monoclinic Sn₂Pb₂S₂TeSe [No. 6]; DFT (LDA); mean atomic volume: 26.7 Å³/atom
rhombohedral Pb₃Sn₂S₄Se [No. 160], +1.6% (0001) biaxial strain; DFT (r2SCAN) (remark: without LO-TO splitting); maximum zone-center phonon frequency (no LO-TO splitting): 229 cm⁻¹
PbHgSe2 [P3m1]; DFT-PBEsol; mean atomic volume: 33.0 Å³/atom
tetragonal Ta₂CuAl [No. 139]; hybrid DFT (HSE06); formation energy per atom: -0.11 eV/atom
triclinic AlPO₃Se [No. 1]; DFT-PBEsol; m_e*: 0.46 m_e
Zr2GaBi3 [P-4m2]; DFT-PBEsol; bulk modulus B_0: 87 GPa
AlIn2Se2O2 [C2/m]; hybrid DFT (HSE06); mean atomic volume: 17.8 Å³/atom
tetragonal As₂O₂Se [No. 139]; DFT (LDA); mean atomic volume: 13.6 Å³/atom
trigonal Sr₂CaMg₆Sb₆ [No. 162]; DFT-PBEsol; formation energy per atom: -0.74 eV/atom
tetragonal Li₂GaAlO₄ [No. 82]; DFT (r2SCAN); lattice thermal conductivity at 300 K, averaged over x, y and z: 23.09 W m⁻¹ K⁻¹; phonon thermal conductivity κ_ph in the plane normal to c at 300 K: 19.78 W m⁻¹ K⁻¹; c-axis lattice thermal conductivity at 300 K: 29.70 W m⁻¹ K⁻¹; mean phonon thermal conductivity κ_ph at 300 K, excluding phonon-isotope scattering: 23.60 W m⁻¹ K⁻¹
RhGe2 [Fm-3m]; DFT (r2SCAN); near-Fermi-level density of states (DOS, window half-width ≈ 0.2 eV): 0.374 states/eV per atom; average electron speed at the Fermi level: 7.845 10⁵ m/s
monoclinic Ag₂CdSiSe₂Te₂ [No. 5]; DFT (r2SCAN); mean atomic volume: 28.5 Å³/atom
monoclinic GaAlS₂Se [No. 8], -0.5% (100) biaxial strain; r²SCAN+D3(BJ)-ATM; mean high-frequency relative permittivity: 5.308; n_∞ (orientational average): 2.304
tetragonal BeGaAlSe₄ [No. 82], -1.6% (001) biaxial strain; B3LYP+SOC (remark: without LO-TO splitting); maximum zone-center phonon frequency (no LO-TO splitting): 461 cm⁻¹
cubic copper selenophosphate (Cu₃PSe₄) [No. 215], +1% (001) biaxial strain; HSE03; strain energy: 0.914 meV/atom; average in-plane stress (tensile positive): 0.696 GPa
monoclinic InAl₃P₂Sb₂ [No. 8]; DFT (LDA) (remark: doubtful: it includes the strain energy of another functional's geometry); formation energy per atom: -0.28 eV/atom
tetragonal VAu₅ [No. 123]; WC (remark: not the ground state; doubtful); near-Fermi-level density of states (DOS, window half-width ≈ 0.2 eV): 0.666 states/eV per atom
AgSnGaF6 [P3]; r²SCAN+rVV10; bulk modulus B_0: 40 GPa
orthorhombic Al₂NP [No. 26]; DD-RSH-CAM; calculated lowest direct band-gap energy E_dir: 1.603 eV
Bi2In2S [R-3m]; DFT (r2SCAN); mean atomic volume: 27.8 Å³/atom
trigonal Ge₃SeTe₂ [No. 156], +2.4% biaxial strain in (0001), no Poisson relaxation; hybrid DFT (HSE06); calculated energy band gap: 0.96 eV
AuCu I, under uniaxial strain of -0.8% in the [001] direction; revTPSS; near-Fermi-level density of states (DOS, window half-width ≈ 0.2 eV): 0.285 states/eV per atom
Li2Cd2BrCl5 [P1]; hybrid DFT (HSE06); calculated lowest direct band-gap energy E_dir: 4.191 eV
InGa2P3 [Cmc21]; DSH; calculated energy band gap: 2.25 eV
tetragonal CuMgZnAlS₄ [No. 82]; LDA (VWN) (remark: doubtful: it includes the strain energy of another functional's geometry); energy relative to the composition-weighted average of CuZn₂AlS₄ and CuMg₂AlS₄ in their I4̄2m forms: 1.490 meV/atom
Cs2AgTlF6 [Fm-3m]; SevenNet-l3i5+D3(BJ) (machine-learned potential); mean atomic volume: 19.8 Å³/atom
Sc2VPO8 [I-4m2]; PET-MAD-S 1.6 (machine-learned potential); bulk modulus B_0: 155 GPa
α-iron disilicide, -1.6% (001) biaxial strain; MS2; calculated energy band gap: 0.00 eV [expt.: unstrained FeSi2 (β, Cmce): band gap = 0.89 eV (direct, optical absorption)]
rhombohedral Hg₄SiGe₃ [No. 160], fixed Sn₄SiGe₃ cell; DFT (r2SCAN); softest optical mode frequency at q = 0 (negative if unstable): 12.61 cm⁻¹
tetragonal MnPd₅P [No. 123]; AM05; net magnetization: 0.63 μB/atom [expt.: saturation moment per atom = 0.5714 μB (anti-CeCoIn5-type tetragonal, powder, 2 K, isothermal magnetization)]
trigonal InAl₅As₃P₃ [No. 156], -2% (0001) biaxial strain; GFN1-xTB (tight binding) (remark: without LO-TO splitting); maximum zone-center phonon frequency (no LO-TO splitting): 436 cm⁻¹
rhombohedral In₂PBi [No. 160]; N12; softest optical mode frequency at q = 0 (negative if unstable): 19.32 cm⁻¹